Computed values

We ran PBEsol on CNbTa (P3m1, No. 156) (remark: without LO-TO splitting) and found that its highest Γ-point phonon frequency is 650 cm⁻¹. We ran PBEsol on cesium silver antimony chloride double perovskite and found that its orientationally averaged refractive index in the long-wavelength limit is 2.201 and its birefringence n∥ − n⊥ relative to the optic axis is 0.000. We ran AM05 on AlC2Sc2 (I4/mmm, No. 139) and found that its cell volume per atom is 13.4 Å³ per atom. When rock-salt strontium selenide (-0.8% uniaxial deformation along [110]) is calculated with revPBE, the cell volume per atom is 32.1 Å³ per atom. Experiment gives unstrained SrSe (Fm-3m) a volume of 30.23 Å³/atom (diffraction). When rutile magnesium fluoride is calculated with PBEsol, the bulk modulus B is 101 GPa. Experimentally, it has a bulk modulus of 101.9 GPa (298 K, ultrasonic pulse superposition). We ran GFN1-xTB (tight binding) on Al2As2InP (P3m1, No. 156) and found that its cell volume per atom is 23.1 Å³ per atom. When B8PN7 (P3m1) is calculated with PBEsol, the E_f is -0.96 eV per atom. When BaS3 (P-421m) is calculated with PBEsol on HSE06 bands+SOC, the 300 K electron mobility averaged over x, y and z is 27.55 cm² V⁻¹ s⁻¹, the μe in the basal plane at 300 K is 34.38 cm² V⁻¹ s⁻¹, the c-axis electron mobility at 300 K is 13.87 cm² V⁻¹ s⁻¹, the average electron mobility μe parallel to the strain plane at 300 K is 24.13 cm² V⁻¹ s⁻¹ and the electron drift mobility at 300 K, perpendicular to the strain plane is 34.38 cm² V⁻¹ s⁻¹. We ran PBEsol on Y3Tl2Zn (P-3m1) and found that its cell volume per atom is 24.8 Å³ per atom. When B3P2Sb (I-4m2, No. 119) is calculated with PET-OMat-S (machine-learned potential), the lattice thermal conductivity (κxx + κyy + κzz)/3 at 300 K is 143.9 W/(m K), the κ_lat ⊥ c at 300 K is 175.5 W/(m K) and the lattice thermal conductivity (κxx + κyy + κzz)/3 at 300 K with one isotope per element is 167.7 W/(m K). When InBr (indium(I) bromide) (Cmcm, No. 63) is calculated with PBEsol, the hole eff. mass (directional harmonic avg.) is 0.236 m_0, the GH is 9.81 GPa, the isotropic Young's modulus in the Voigt–Reuss–Hill (VRH) scheme is 25.69 GPa, the Voigt-Reuss-Hill Poisson ratio ν_VRH is 0.309 and the longitudinal sound velocity vl (polycrystalline) is 2.580 km/s. When W3Nb (Pm-3m) is calculated with r²SCAN (remark: doubtful: the cell is unstable against strain in DFT), the single-crystal elastic constant C11 is -122.0 GPa, the single-crystal elastic constant C12 is 452.0 GPa and the single-crystal elastic constant C44 is -258.5 GPa. We ran Stillinger-Weber (force field) on zinc-blende ZnSe (uniaxial ε_[111] = +2%, ε⊥ = 0) and found that its ΔE vs. the undeformed cell is 3.019 meV per atom and its applied uniaxial stress (σ > 0 for tension) is 2.167 GPa. When fcc lithium is calculated with LDA, the cell volume per atom is 18.4 Å³ per atom. Experiment gives Li (Fm-3m) a volume of 21.35 Å³/atom (diffraction). When C49 titanium disilicide is calculated with PBEsol, the cell volume per atom is 13.9 Å³ per atom. Experiment gives TiSi2 (Fddd) a volume of 14.14 Å³/atom (diffraction). When NiAs-type IrSn is calculated with optB88-vdW, the density of electronic states g(E) within roughly 0.2 eV on either side of the Fermi level is 0.450 states/eV per atom and the mean Fermi speed is 7.073 10⁵ m/s. When hcp magnesium (P63/mmc, No. 194) (under biaxial strain of +1.5% in the (0001) plane) is calculated with LDA, the calculated band gap is 0.00 eV. Experiment gives unstrained Mg (hex, P63/mmc) a band gap of 0 eV (a metal, no gap). We ran PBE on zinc-blende aluminum phosphide (F-43m, No. 216) (under biaxial strain of +1.5% in the (001) plane) and found that its hole eff. mass (directional harmonic avg.) is 0.337 m_0, its ΔE vs. the undeformed cell is 3.609 meV per atom and its mean in-plane normal stress in the tension-positive convention is 1.820 GPa. We ran rev-vdW-DF2 on ordered Ga0.5Al0.5N (R3m, No. 160) and found that its cell volume per atom is 11.1 Å³ per atom. When B2GaN2P (I-4m2, No. 119) is calculated with GW (G0W0 from PBEsol), the calculated band gap is 1.77 eV. We ran optB88-vdW on rock-salt CsF (Fm-3m) and found that its cell volume per atom is 27.7 Å³ per atom. Experiment gives CsF (Fm-3m) a volume of 27.11 Å³/atom (diffraction). We ran PBE on Si4VW (P4/mmm, No. 123) and found that its cell volume per atom is 13.3 Å³ per atom. When zinc-blende cadmium telluride (at a pressure of 1.5 GPa) is calculated with PBEsol, the birefringence n∥ − n⊥ relative to the optic axis is 0.000. When BiCa2 (I4/mmm, No. 139) is calculated with PBEsol, the cell volume per atom is 32.2 Å³ per atom. As measured, it has a volume of 30.71 Å³/atom (diffraction). When Zr3TaC4 (Pm-3m) is calculated with PBEsol, the E_f is -0.88 eV per atom. When AlAuCu (F-43m, No. 216) is calculated with r²SCAN (remark: without LO-TO splitting), the highest Γ-point phonon frequency is 244 cm⁻¹. When BAl2P2As (P3m1) is calculated with PET-MAD-S 1.6 (machine-learned potential), the E_f is -0.40 eV per atom. We ran PBEsol on cubic gallium antimonide (under biaxial strain of +1.2% in the (001) plane) and found that its calculated density is 5.503 g/cm3, its average nearest-neighbor distance ⟨dNN⟩ is 2.658 Å, its smallest first-neighbour distance of antimony is 2.658 Å, its distance from antimony to the furthest atom in its first coordination sphere is 2.658 Å and its lattice strain Δd/d0 of the (001) planes is -1.131 %. In the lab, unstrained GaSb (zincblende, F-43m) shows a density of 5.61 g/cm³ (298 K). When rock-salt titanium nitride (Fm-3m, No. 225) (at a pressure of 3 GPa) is calculated with PBEsol, the cell volume per atom is 9.2 Å³ per atom. Measurements on TiN (Fm-3m) at ambient pressure find a volume of 9.49 Å³/atom (diffraction). When GaAl2P3 (I-4m2) (+0.8% uniaxial strain along [001]) is calculated with GFN1-xTB (tight binding), the cell volume per atom is 21.8 Å³ per atom. We ran PBE on ordered Hf0.25Ti0.75C (Pm-3m, No. 221) and found that its cell volume per atom is 10.9 Å³ per atom. We ran PBE on cubic Laves phase HfZn2 and found that its cell volume per atom is 16.3 Å³ per atom. Experiment gives it a volume of 16.34 Å³/atom (diffraction).